demicheleite-(Br) (BiSBr) by PBEsol -> volume 26.8 Å³/atom [lab value: volume = 26.00 Å³/atom (diffraction)]